| Crystal | Space group | System | measured | Functional | Remark | Result |
|---|---|---|---|---|---|---|
| Nb8TaAl3Mo4 | Pm-3m | - | - | PET-OMat-S (machine-learned potential) | - | volume 17 Å³/atom |
| Sc2Zn2O5 | P-3m1 | - | - | SevenNet-l3i5 (machine-learned potential) | - | bulk elastic modulus 79 GPa |
| Nb2W6Mo3(100) | C2/m, monoclinic | 14.2 Å film | - | r2SCAN meta-GGA | - | surface formation energy 3.6 J m-2 |
| ordered Ta0.25Nb0.75Al3 | P2/m, monoclinic | point defect Ta(Al)^0 (site 3 of 6), 32-atom cell, from the pure elements | - | GGA-PBEsol | - | E_form 1.8 eV |
| Pd7Au2 | P-31m, trigonal | point defect Va(Au)^0, 27-atom cell | - | r2SCAN meta-GGA | - | N(E) within ~0.4 eV of E_F 1.441 states/eV per atom |
| CeScSi(001) | I4/mmm, tetragonal | 7.8 Å film | - | r2SCAN meta-GGA | doubtful | work function φ 2.3 eV |
| velikite (Cu2HgSnS4) | - | point defect As(Cu), 1 in 8 | undoped Cu2HgSnS4 (I-42m): band gap = 0.83 eV (powder, UV/Vis/NIR diffuse reflectance) | r2SCAN+D3(BJ)-ATM | - | calculated maximum bandgap in the neighbourhood of the Fermi energy 0.281 eV; calculated occupied-unoccupied gap 0.281 eV |
| LaZnSbS | R-3m, rhombohedral | point defect Ca(La), 1 in 8 | - | HSE06 hybrid DFT | - | calculated maximum bandgap in the neighbourhood of the Fermi energy 0.277 eV; calculated occupied-unoccupied gap 0.000 eV |
| Chevrel-phase YMo6S8 | R-3 | neutral Y-on-Mo antisite, 30-atom cell, from the pure elements | - | r2SCAN meta-GGA | - | E_form -0.4 eV |
| Au2Cu8Ge | - | (100)-cut slab, about 13 Å thick (on the ordered crystal's own axes) | - | v2-sregTM | - | work function φ 4.9 eV |
| SrRu4Sb12 | Im-3, cubic | point defect Ga(Sb), 1 in 24 | - | PET-MAD-S 1.6 (machine-learned potential) | - | energy of substitution 1.0 eV |
| ordered Ba0.5Sr0.5La4Mg | I4/mmm, tetragonal | - | - | r2SCAN+SOC | - | calculated bandgap 0.0 eV |
| RuCu4Ni4 | I4/mmm, tetragonal | - | - | HSE12s | - | N(E) within ~0.4 eV of E_F 0.278 states/eV per atom; spin polarisation of the electronic states near the Fermi level -28.02 %; maximum local spin moment 1.987 μB; ΔH_mix relative to RuNi8 (I4/mmm) and RuCu8 (I4/mmm) 2.270 meV atom⁻¹ |
| SrLaSi4(100) | I-4m2, tetragonal | 6.6 Å film | - | HISS+SOC | - | calculated bandgap 0.0 eV |
| InGa4As3Sb2 | R3m | (11-20) surface, 6.3 Å film | - | r2SCAN meta-GGA | - | CBM depth below vacuum 4.6 eV |
| TlCr5S8 | C2/m | neutral S vacancy (site 3 of 4), 28-atom cell, from the pure elements | - | PET-OMat-S (machine-learned potential) | not the ground state | E_form 2.3 eV |
| CuAgSb2S4 | Pmn21, orthorhombic | - | - | r2SCAN meta-GGA | - | hole conductivity effective mass (directional harmonic mean) 0.762 m0; ΔH_mix relative to CuSbS2 (Pnma) and AgSbS2 (Pnma) 6.612 meV atom⁻¹ |
| ordered In0.4Ga0.6P0.8As0.2 | Imm2, orthorhombic | - | - | GGA-PBEsol | - | electron effective mass m* 0.07 m0 |
| PdCu3Ag5 | Imm2, orthorhombic | - | - | GGA-PBEsol | - | ΔE_f 0.0 eV/atom |
| rock-salt MgSe | Fm-3m, cubic | point defect Ge(Se), 1 in 27 | undoped MgSe (zinc blende, F-43m): band gap = 4.05 eV (300 K) | HSE12 | doubtful | calculated maximum bandgap in the neighbourhood of the Fermi energy 0.679 eV; calculated occupied-unoccupied gap 0.679 eV |
| Rh3Co4 | I4/mmm, tetragonal | - | - | BEEF-vdW | - | N(E) within ~0.4 eV of E_F 1.352 states/eV per atom; spin polarisation of the electronic states near the Fermi level -23.91 %; maximum local spin moment 1.749 μB |
| SrAs3 | C2/m | - | - | rMS-RPBEl | - | N(E) within ~0.4 eV of E_F 0.097 states/eV per atom |
| Ca6ZrSe8 | Fm-3m | neutral Ca vacancy, 30-atom cell, from the pure elements | - | r2SCAN meta-GGA | - | E_form 7.1 eV |
| VSnS4 | Pmn21, orthorhombic | - | - | HSE06+D3(BJ) | - | maximum local spin moment 1.095 μB |
| TiPo | P63/mmc, hexagonal | - | - | r2SCAN+SOC | doubtful: it includes the strain energy of another functional's geometry | ΔE_f -0.1 eV/atom |
| LaIrH6 | R-3m | Sc substituting for La, 1 in 4 | - | GGA-PBEsol | - | unit-cell parameter a 4.589 angstrom; unit-cell edge length c 11.58 angstrom; avg. dopant–NN distance (12 neighbors) 2.441 angstrom; relative variation of the volume per atom -2.420 % |
| Ca2HfO4 | Pbam, orthorhombic | - | - | vdW-DF-C09 | - | volume 13 Å³/atom |
| Y5InAl2 | Fmmm, orthorhombic | - | - | r2SCAN meta-GGA | - | unit-cell parameter a 11.14 angstrom; cell length b 11.14 angstrom; unit-cell edge length c 14.39 angstrom |
| face-centered cubic Pd(311) | - | 8.2 Å film | Pd (fcc, Fm-3m): mean surface energy = 2.1 J/m² | GGA-PBEsol | - | surface formation energy 2.0 J m-2 |
| Rb2PoCl6 | I4/m | - | - | HSEsol | - | calculated bandgap 4.3 eV |
| V11Fe | Immm | (001) surface, 12.4 Å film | - | r2SCAN meta-GGA | - | average nearest-neighbour interatomic distance 2.476 angstrom; distance between the top and bottom atomic planes of the slab 10.26 angstrom; shortest interatomic contact 2.407 angstrom |
| Ta5Nb2Ni6 | R-3m, rhombohedral | - | - | GGA-PBEsol | - | ΔE_f -0.3 eV/atom |